Simulation summary

formula & space group & case & method & volume [Å^3/atom] & lab value \\
\hline
orthorhombic In$_{4}$Se$_{3}$ & Pnnm & - & r2SCAN+rVV10 & 27.8 & - \\
orthorhombic CuMgVO$_{4}$ & Cmcm & - & r2SCAN+U & 11.0 & - \\
monoclinic BiInO$_{4}$ & P2/c & - & r2SCAN+rVV10 & 12.9 & - \\
SrO2 & P3121 & - & DFT-r2SCAN & 14.3 & SrO2 (I4/mmm): volume = 13.76 Å³/atom (diffraction) \\
Ni3N & P6322 & - & DFT-r2SCAN & 9.6 & - \\
tetragonal NiPtAl$_{2}$ & P4/mmm & - & DFT-r2SCAN & 13.1 & - \\
FeCo2Ni2 & P4/mmm & - & DFT-r2SCAN & 10.9 & - \\
monoclinic BaSrPt$_{2}$O$_{6}$ & P2$_{1}$/m & - & DFT-r2SCAN & 14.7 & - \\
monoclinic AlIrCl$_{6}$ & C2 & - & r2SCAN+rVV10 & 22.0 & - \\
hexagonal B$_{2}$O$_{3}$ & P$\bar{6}$ & - & DFT-r2SCAN & 15.8 & B2O3 (P3121): volume = 9.05 Å³/atom (diffraction) \\
hexagonal KLa$_{2}$Te$_{3}$ & P6$_{3}$/mmc & - & r2SCAN+rVV10 & 36.7 & - \\
triclinic BaNb$_{2}$O$_{6}$ & P$\bar{1}$ & - & DFT-r2SCAN & 15.2 & BaNb2O6 (P21/c): volume = 13.86 Å³/atom (diffraction) \\
Li6Ag4Cd2In7AsSe4S16 & I-4 & - & r2SCAN+rVV10 & 23.6 & - \\
orthorhombic Rh$_{5}$AlAs$_{2}$ & Pbam & non-spin-polarized & r2SCAN+rVV10 & 14.3 & - \\
rhombohedral Na$_{8}$HfSi$_{6}$O$_{18}$ & R$\bar{3}$m & - & DFT-r2SCAN & 12.2 & - \\
tetragonal LiAlSiO$_{4}$ & I$\bar{4}$ & - & DFT-r2SCAN & 11.5 & LiAlSiO4 (Pna21): volume = 11.54 Å³/atom (diffraction) \\
BaSr2PtBO2N & P4/nmm & - & r2SCAN+rVV10 & 17.0 & - \\
CsGaSi3P4 & P21/m & - & vdW-DF-cx & 25.4 & - \\
tetragonal CuCo$_{2}$InS$_{4}$ & I$\bar{4}$2m & - & DFT-r2SCAN & 19.5 & - \\
monoclinic Ti$_{5}$C$_{3}$O$_{2}$ & C2/m & - & DFT-r2SCAN & 10.0 & - \\
triclinic Yb$_{2}$Hf$_{3}$O$_{8}$ & P$\bar{1}$ & - & DFT-HSE06 & 13.5 & - \\
beta-Fe$_{2}$Mo$_{3}$O$_{12}$ & - & - & r2SCAN+U & 16.6 & - \\
tetragonal LaPd$_{3}$Si & P4mm & - & DFT-PBEsol & 18.2 & - \\
trigonal Zn$_{3}$TeSe$_{2}$ & P3m1 & - & DFT-r2SCAN & 24.6 & - \\
Pt7Te2 & R32 & - & r2SCAN+D4 & 17.1 & - \\
monoclinic PbZn(BO$_{3}$)$_{2}$ & P2$_{1}$/c & - & DFT-r2SCAN & 10.2 & - \\
AcNi2As2 & I4/mmm & - & DFT-r2SCAN & 18.7 & - \\
tetragonal Li$_{2}$PbO$_{2}$ & I4/mmm & - & DFT-r2SCAN & 11.2 & - \\
Th2ZrN4 & Pbam & - & DFT-r2SCAN & 15.2 & - \\
SrRu8O20 & P-421m & - & DFT-r2SCAN & 12.3 & - \\
orthorhombic AlAsO$_{4}$ & Cmmm & - & r2SCAN+rVV10 & 8.9 & AlAsO4 (P3121): volume = 13.61 Å³/atom (173 K, diffraction) \\
tetragonal LuSc$_{7}$RuPd$_{5}$CuAu & P4/nmm & - & DFT-r2SCAN & 18.1 & - \\